## tetragonal Al₂AsBi (space group P4̄m2), in the Al₂AsSb lattice
B3LYP results
calculated direct gap Eg,dir: 1.292 eV

## hexagonal titanium(IV) carbide (TiC) (space group P6₃mc)
PET-OMat-S (machine-learned potential) results
cell volume per atom: 11 Å³/atom
experiment: TiC (Fm-3m): volume = 10.13 Å³/atom (diffraction)

## orthorhombic lutetium orthoniobate (LuNbO₄) (space group Cmmm), under an applied pressure of 1.5 GPa
HSE06@PBE results
calculated band gap: 4.3 eV

## triclinic cobalt orthotellurate (Co₃TeO₆) (space group P1̄)
PBE+U results
cell volume per atom: 12 Å³/atom
experiment: Co3TeO6 (C2/c): volume = 11.28 Å³/atom (292 K, diffraction)

## Ag3AsS3 (space group C2/c), -2% uniaxial strain along [001]
mBJ results
me*: 1.27 m₀

## rhombohedral Li₃Ni₃AgO₈ (lithium nickel silver oxide) (space group R3̄m)
PBEsol results
a-axis length: 5.840 Å
unit-cell parameter c: 14.18 Å
theoretical density: 5.148 g/cm^3
⟨dNN⟩: 1.952 Å
shortest Ni–neighbor distance in the first coordination shell: 1.883 Å
d_max from Ni to its first coordination shell: 2.070 Å

## monoclinic diindium trioxide (In₂O₃) (space group C2/m)
PBE results
cell volume per atom: 14 Å³/atom
experiment: In2O3 (R-3c): volume = 12.61 Å³/atom (diffraction)

## MoZrTaS₆ (molybdenum zirconium tantalum sulfide), 2D form
WC results
magnetization M: 0.1 μB/atom

## L21 AlRu₂Ti
PBEsol results
elastic stiffness c44: 102.0 GPa
polycrystalline Poisson's ratio ν (Hill average): 0.308
isotropic aggregate VP: 6.566 km s⁻¹
speed of sound (shear waves, polycrystal): 3.457 km s⁻¹
Debye temperature from elastic constants: 481.3 K

## Cu2ZnGeTe4 (space group I-42m)
optB88-vdW results
calculated band gap: 0.0 eV

## tetragonal LaYGa₂O₆ (lanthanum yttrium gallium oxide) (space group I4̄2m)
MACE-MPA-0 (machine-learned potential) results
minimum optical phonon frequency ω_min at the Γ point (imaginary modes negative): -179.2 cm-1

## rhombohedral Ag₃Cu₃Al₂ intermetallic (space group R3̄m)
PBEsol results
a-axis length: 4.302 Å
unit-cell parameter c: 21.19 Å
theoretical density: 8.336 g/cm^3
⟨dNN⟩: 2.574 Å

## monoclinic In₂Ga₃AlN₆ (indium gallium aluminum nitride) (space group Cm), (001) biaxial strain, ε = +3%
GFN1-xTB (tight binding) results
strain energy Es: 11.08 meV/atom
mean in-plane normal stress in the tension-positive convention: 4.048 GPa

## tetragonal TlAsGe₂N₄ (space group I4̄)
PBEsol results
cell volume per atom: 14 Å³/atom

## rhombohedral TiZnCO (space group R3m)
HSE06 results
calculated band gap: 0.9 eV

## hafnium zirconate (HfZrO₄), 2D form, uniaxial ΔL/L0 = -1% along the in-plane direction orthogonal to a shortest lattice vector
PBE results
CBM depth below vacuum: 3.3 eV

## GeSi2O6 (space group C2), +1.5% biaxial strain in the (010) plane
PBE results
cell volume per atom: 14 Å³/atom

## orthorhombic Sb₄Se₃Te₃ (space group Pmn2₁), +1% equibiaxial strain in (010), other strain components zero
PET-MAD-S 1.6+D3(BJ) (machine-learned potential) results
strain energy Es: 1.222 meV/atom
mean in-plane normal stress in the tension-positive convention: 0.637 GPa

## hexagonal MoSSe (space group P6₃mc), (0001) biaxial strain, ε = +2.25%
PBE+D3(BJ) results
a-axis length: 3.284 Å
unit-cell parameter c: 12.27 Å
theoretical density: 5.999 g/cm^3
⟨dNN⟩: 2.460 Å
shortest Mo–neighbor distance in the first coordination shell: 2.421 Å
d_max from Mo to its first coordination shell: 2.539 Å

## CoPt7Ni6 (space group C2/m), +1.5% uniaxial strain along [001], other dimensions held
EAM (force field) results
strain energy Es: 2.595 meV/atom
axial stress under uniaxial loading (tensile positive): 4.303 GPa

## Co2Ni2SiGe (space group Pm), -0.75% uniaxial strain along [001]
PBEsol results
density of states N(E) averaged over approximately EF ± 0.4 eV: 0.746 states/eV per atom
strain energy Es: 0.430 meV/atom
axial stress under uniaxial loading (tensile positive): -1.784 GPa

## monoclinic Ge₂COS (space group Cc), (001) biaxial strain, ε = +0.75%
PBE results
cell volume per atom: 18 Å³/atom

## CsVMo2O8 (space group P-3m1), at 8 GPa
PW91 results
cell volume per atom: 16 Å³/atom
experiment: CsVMo2O8 (P-3m1) at ambient pressure: volume = 18.45 Å³/atom (diffraction)

## CoPtNi2 (space group Cmmm)
RPBE results
remark: doubtful: it includes the strain energy of another functional's geometry
E_form: 0.0 eV per atom